First-principles data

Formula, Symmetry, Case, Theory, Remark, Highest Γ-point phonon frequency [cm^-1], expt.
zinc-blende ZnSe, F-43m, -, PBEsol, without LO-TO splitting, 209, "highest zone-centre phonon = 205 cm⁻¹ (zinc blende, powder, 300 K, Raman scattering)"
BAs, "P63/mmc, no. 194", biaxially strained by -0.5% in the (0001) plane, LDA, without LO-TO splitting, 864, "unstrained BAs (zinc blende, F-43m): highest zone-centre phonon = 697.7 cm⁻¹ (single crystal, Raman spectroscopy)"
GeSi5, "P3m1, no. 156", external pressure of 3 GPa, PET-OMAD-S (machine-learned potential), without LO-TO splitting, 513, -
Mg5S2SeTe2, "I-4m2, no. 119", -, PBE, without LO-TO splitting, 341, -
TaAs, I41md, -, PBEsol, without LO-TO splitting, 256, "highest zone-centre phonon = 260.9 cm⁻¹ (non-centrosymmetric body-centred tetragonal, single crystal, 300 K, polarized Raman scattering)"
strontium bismuth niobium oxide (Sr2BiNbO6), "I4/m, no. 87", -, MACE-MPA-0+D3(BJ) (machine-learned potential), without LO-TO splitting, 727, -
Sb2Se2Te, -, "sheet, +1.5% biaxial strain in its plane", PET-OMAD-S (machine-learned potential), without LO-TO splitting, 190, -
Li2GeS3, "Cmc21, no. 36", -, MACE-MPA-0+D3(BJ) (machine-learned potential), without LO-TO splitting, 418, -